Simulation summary

Pt<sub>2</sub>OTe, 2D sheet by LDA → electronic density of states near the Fermi level (within about 0.2 eV) 0.811 states/eV per atom
delafossite copper tantalum nitride [R-3m], -2.4% biaxial strain in the (0001) plane by r2SCAN → volume per atom 12.0 A^3/atom [experiment: unstrained CuTaN2 (R-3m): volume = 12.38 Å³/atom (293 K, diffraction)]
Nb<sub>3</sub>CN<sub>2</sub> [R32] by PBE → electronic density of states near the Fermi level (within about 0.2 eV) 0.429 states/eV per atom
Cu<sub>15</sub>Fe<sub>8</sub>Zr<sub>6</sub> [Fm-3m] by PBE → lattice constant a 11.79 Å
lead selenide, 2D sheet, -2% biaxial strain in its plane by MACE-MPA-0 (machine-learned potential) (remark: without LO-TO splitting) → maximum zone-center phonon frequency (no LO-TO splitting) 146 1/cm
matlockite-type SrFCl by GW (G₀W₀@PBE) → calculated lowest direct bandgap 8.602 eV
vanadium diselenide [P-3m1] by PBE+D3(BJ) → ρ<sub>calc</sub> 6.135 g cm⁻³, average nearest-neighbor distance 2.474 Å, lattice constant a 3.305 Å, length of lattice vector c 5.976 Å, mean bond length between the V site and its 6 nearest neighbours 2.474 Å [experiment: a = 3.361, c = 6.101 Å (X-ray diffraction)]
molybdenum phosphide [P-6m2], at 3 GPa by PBEsol → volume change -1.253 %